tetragonal Na₂Rb₂STe in P4mm, no. 99 by DFT-HSE06 -> calculated E_gap 2.8 eV
monoclinic Cl₄InK₂Rb in P2/m, no. 10, -1.5% (001) biaxial strain by DFT (LDA) -> strain-induced change in total energy 1.016 meV/atom, mean in-plane stress (negative in compression) -0.369 GPa
monoclinic GeSi₄Sn₃ in Cm, no. 8, uniaxial strain ε = -3% along [100] by DFT-HSE06 (remark: doubtful: the step to a band edge, which was taken from another method's bands, may not hold here) -> calculated E_gap 0.3 eV
tetragonal Fe₄W in I4/mmm, no. 139 by SCAN -> magnetic moment per atom 1.8 μ_B/atom
Mg2LiNi in P4/mmm by DFT-PBEsol (remark: doubtful) -> average vF 4.915 10⁵ m/s
rhombohedral AlInS₆Zn₃ in R3, no. 146 by DFT-r2SCAN -> direction-averaged hole mass mh (harmonic mean) 0.721 m_0, maximum zone-centre phonon frequency ω_max of the modelled cell 443.0 cm⁻¹
monoclinic Ge₂PbSi in C2/m, no. 12, keeping the SnSiGe₂ lattice by DFT-PBEsol -> wavenumber of the lowest-lying optical phonon at the Brillouin zone centre (negative if imaginary) 23.21 cm⁻¹
Ni3ZnC in Pm-3m, +1.6% biaxial strain in the (001) plane by optB88-vdW -> electronic density of states near the Fermi level (within about 0.2 eV) 0.959 states/eV per atom, strain-induced change in total energy 6.215 meV/atom, mean in-plane stress (negative in compression) 5.626 GPa
trigonal Li₅Zn₄ in P3̄m1, no. 164 by DFT-r2SCAN -> atomic volume 15 Å³ per atom
monoclinic MgPbSSe₅Sn₄ in Pm, no. 6 by MACE-MPA-0 (machine-learned potential) -> atomic volume 27 Å³ per atom
ZrIrPtNi in Pmmm by DFT-r2SCAN -> magnetic moment per atom 0.2 μ_B/atom
beta-silver aluminate by DFT-r2SCAN -> calculated E_gap 1.3 eV; vs measured: band gap 2.83 eV
monoclinic Cu₂Lu₂S₃Se₃Sr₂ in Cm, no. 8 by r2SCAN+SOC -> calculated direct band gap 1.570 eV
orthorhombic CuS₃SrY in Cmcm, no. 63 by DFT-HSE06 -> ρ 4.262 g/cm³, average nearest-neighbor distance ⟨dNN⟩ 2.519 Å, lattice parameter a 3.941 Å, unit-cell parameter b 13.02 Å, lattice constant c 10.21 Å, ⟨d⟩ from the Y site to its 6 NNs 2.740 Å
tetragonal Al₄CuZn in I4₁/amd, no. 141 by DFT-PBEsol (remark: without LO-TO splitting) -> maximum zone-center phonon frequency (no LO-TO splitting) 326 cm⁻¹
monoclinic PtV₄ in C2/m, no. 12 by MACE-MPA-0 (machine-learned potential) (remark: without LO-TO splitting) -> maximum zone-center phonon frequency (no LO-TO splitting) 262 cm⁻¹